Computed values

We ran HSEsol on a sheet of Bi2Br2ClI3 and found that its calculated band gap is 3.44 eV. When double perovskite ScBa2TaO6 in Fm-3m (ordered, space group P4/mmm, 100% unlike pairs) is calculated with hybrid DFT (HSE06), the calculated band gap is 4.66 eV. Measurements on ScBa2TaO6 (Fm-3m) find a band gap of 4.66 eV (powder, diffuse reflectance).